Calculated properties

At the DFT (LDA) level, a C(Si) center in Ti2Si [I4/mcm, No. 140] (sublattice concentration 1/8) shows a DOS within ~0.4 eV of EF of 0.712 states/eV per atom. According to DFT-r2SCAN, a Ru(Co) center in L21 TaCo2Al (sublattice concentration 1/16) has a substitutional energy of -0.24 eV. At the DFT-PBEsol level, Au substituting for Zn (4-fold site) in Zn2VO4 [Imma] (1 in 8) (remark: doubtful: the cell isn't fully relaxed) shows a substitutional energy of 3.20 eV. According to MS-B86bl, a (001) slab of Pd2Au2Ag3 [C2/m, No. 12] (thickness t = 12.5 Å) (remark: doubtful: it includes the strain energy of another functional's geometry) has a surface energy σ of 1.09 J/m2. According to N12-SX, a Fe(La) (q = 0) center in La2FeZnO6 [R-3, No. 148] (40-atom simulation cell) (remark: doubtful: the run may have ended in a false, metastable or unconverged electronic or spin state) has a net magnetic moment of the simulation cell (spin only) of 13 μ_B and a highest spin magnetic moment among all atomic sites of 4.062 μ_B. At the vdW-DF-cx level, a neutral Br vacancy in Rb2VCl5Br [I4mm] (36-atom cell) shows a DOS within ~0.4 eV of EF of 0.451 states/eV per atom, a spin polarization near the Fermi level of 99.67 %, a net magnetic moment of the simulation cell (spin only) of 5 μ_B and a highest spin magnetic moment among all atomic sites of 1.321 μ_B. At the DFT-PBEsol level, Ca4Ag2Ga [R-3m, No. 166] shows a mean atomic volume of 27.1 Å³/atom. At the SevenNet-0 (machine-learned potential) level, MgCr5Te6Se2 [R3m, No. 160] shows a formation energy from the elements of -0.38 eV/atom. According to DFT-r2SCAN, a Sn(Ga) center (site 1 of 7) in Ga7AlP2Sb6 [R3m, No. 160] (Sn doping level: 14.3%) has a mean dopant-site bond length (CN = 4) of 3.048 angstrom and a per-atom volume change ΔV/V0 of 1.461 %. According to DFT-PBEsol, a Va(Sc) (q = 0) center (14-fold site) in Sc3RuPt2 [P4/mmm, No. 123] (24-atom cell, chemical potentials of the pure elements) (remark: doubtful) has an E_form of 3.68 eV. According to DFT-HSE06, LiBC2O4F2 [Cmcm] has a lattice parameter a of 6.401 angstrom, a cell length b of 11.72 angstrom and a lattice constant c of 6.441 angstrom. At the DFT-PBEsol level, Pt2Ni3 [I4/mmm, No. 139] shows a net magnetization of 0.51 μ_B/atom. At the vdW-DF2 level, a (100) slab of FrCuF3 [I4/mcm, No. 140] (thickness t = 9.9 Å) shows a surface energy σ of 0.29 J/m2. At the SOGGA level, a (10-11) slab of PbMn2Cl6 [P-31m, No. 162] (thickness t = 12.4 Å) shows a computed band gap Eg of 1.80 eV. At the PBEsol+D3(BJ) level, a (001) slab of AuBiAs [P2_13, No. 198] (thickness t = 9.8 Å) (remark: doubtful: it includes the strain energy of another functional's geometry) shows a surface energy σ of 0.98 J/m2. At the r²SCAN+D3(BJ) level, the (001) surface of UWC2 [Pnma] (11.0 Å film) shows a surface energy σ of 3.58 J/m2. According to DFT-r2SCAN, Pd5NiGeSi2 [Amm2, No. 38] has a lattice parameter a of 3.525 angstrom, a cell length b of 11.28 angstrom, a lattice constant c of 6.323 angstrom, a density ρ of 9.506 g/cc, an average nearest-neighbor distance ⟨dNN⟩ of 2.406 angstrom and a closest atom–atom distance of 2.311 angstrom. At the r²SCAN+SOC level, a (10-10) slab of Ta2Mo [P-3m1, No. 164] (thickness t = 11.9 Å) shows a DOS within ~0.2 eV of EF of 0.905 states/eV per atom. According to DFT-PBEsol, a Ge(Si) (q = 0) center (7-fold site) in Ru3Co4Ge2Si2 [P3m1, No. 156] (33-atom simulation cell) has a DOS within ~0.4 eV of EF of 1.000 states/eV per atom, a spin polarization near the Fermi level of -11.33 %, a net magnetic moment of the simulation cell (spin only) of 3.939 μ_B and a highest spin magnetic moment among all atomic sites of 1.247 μ_B. At the SevenNet-l3i5 (machine-learned potential) level, Mn2PdNi9 [P4/mmm] shows a bulk modulus K of 172 GPa. At the DFT-r2SCAN level, Mg2InN [R-3m, No. 166] shows a DOS within ~0.2 eV of EF of 0.246 states/eV per atom. According to DFT-r2SCAN, a (100) slab of Pd4Au3Al [I4/mmm, No. 139] (thickness t = 6.1 Å) has a DOS within ~0.2 eV of EF of 0.446 states/eV per atom. At the SevenNet-0 (machine-learned potential) level, Br substituting for Cl (2-fold site) in H8CdCuO4Cl4 [P-1] (1 in 12) shows a substitutional energy of 0.30 eV. At the DFT-PBEsol level, Mg substituting for Sn in pyrite-type SnO2 [Pa-3] (1 in 16) shows a net magnetic moment of the simulation cell (spin only) of 2 μ_B and a highest spin magnetic moment among all atomic sites of 0.178 μ_B. According to DFT-PBEsol, Co4V2Si3Ge [Amm2, No. 38] (remark: doubtful: the cells may be in different spin or electronic states, so their differences needn't come from the stated change) has a net magnetization of 0.01 μ_B/atom. According to DFT-PBEsol, a (001) slab of In6GaBi2 [C2/m, No. 12] (thickness t = 7.9 Å) has a surface energy σ of 0.37 J/m2. At the HSE06+D3 level, a free-standing 2D crystal of V2CdBr6 [C2/m, No. 12] (2 ML) (remark: not the ground state) shows an average nearest-neighbor distance ⟨dNN⟩ of 2.665 angstrom, a thickness between the outermost atoms of 9.494 angstrom and an average spacing between adjacent layers of 6.397 angstrom. At the DFT-PBEsol level, UPtGe [Imm2] shows a lattice parameter a of 4.330 angstrom, a cell length b of 6.880 angstrom, a lattice constant c of 7.542 angstrom, a density ρ of 14.95 g/cc, an average nearest-neighbor distance ⟨dNN⟩ of 2.679 angstrom and a closest atom–atom distance of 2.519 angstrom. Experiment gives it a = 4.329, b = 7.188, c = 7.517 Å (diffraction, on the paper's own axes). According to r²SCAN+D3(BJ), an As(S) center in WMoSSe3 [R3m, No. 160] (sublattice concentration 1/4) has a computed largest spacing between adjacent energy levels near the Fermi level of 0.617 eV and a computed gap between the highest occupied and lowest unoccupied levels of 0.000 eV. At the r²SCAN+rVV10 level, W2OsTe4 [P-1, No. 2] shows a computed band gap Eg of 0.51 eV. According to TASK, Ca2AgPdZn [C2/c, No. 15] has a computed band gap Eg of 0.00 eV. According to DFT-r2SCAN, HfTi7N8 [Cmmm] has a lattice parameter a of 6.055 angstrom, a cell length b of 8.547 angstrom and a lattice constant c of 6.051 angstrom.